compound & space group & system & functional & remark & result & observed \\
\hline
Ga2AlPAs2 & P3m1, trigonal & - & DFT (PBEsol) & - & hole mass (harmonic mean over directions) 0.144 m_e; shear modulus (Hill average) 44.52 GPa; Young's modulus (Hill average) 111.7 GPa; elastic constant C11 144.0 GPa; elastic constant C12 46.95 GPa & - \\
WN2 & P-6m2, hexagonal & -1.2% biaxial strain in the (10-10) plane & r2SCAN meta-GGA & - & static dielectric constant 13.1 & - \\
chalcopyrite CuAlSe2 & - & - & r2SCAN+SOC & - & volume 21.6 Å³/atom & volume 21.54 Å³/atom (diffraction) \\
AgFeSb & P4/nmm, tetragonal & - & r2SCAN+rVV10 & - & magnetic moment 0.89 μB/atom & - \\
LuSc3B8 & P6/mmm, hexagonal & - & r2SCAN meta-GGA & - & density 5.312 g/cm³; mean distance to the nearest neighbour 2.055 Å; lattice constant a 6.330 Å; lattice constant c 3.571 Å; mean distance from Sc to its 12 nearest neighbours 2.550 Å; mean distance from Lu to its 12 nearest neighbours 2.570 Å & - \\
CdSnZn2Te4 & I-4 & - & PBEsol+D3(BJ) & - & electron effective mass 0.22 m_e & - \\
ordered Ba0.5Ca0.5S & P63/mmc, hexagonal & - & r2SCAN meta-GGA & without LO-TO splitting & highest zone-center phonon 312 cm-1 & - \\
Zr6PtAl2 & P-62m & - & PET-OMAD-S (machine-learned potential) & - & elastic constant C44 52.47 GPa; Poisson's ratio (Hill average) 0.304; longitudinal speed of sound in a polycrystal 4.756 km/s; transverse speed of sound in a polycrystal 2.526 km/s; elastic Debye temperature 307.8 K & - \\